DFT results

Experiment gives unstrained NbAs2 (C2/m) a volume of 18.01 Å³/atom (295 K, diffraction). PBEsol predicts that NbAs2 in C2/m (-2% biaxial strain in the (100) plane) has a volume of 17.2 Å³/atom.

r2SCAN predicts that Ti₅Rh₄Al in P4/mmm has a volume of 15.0 Å³/atom.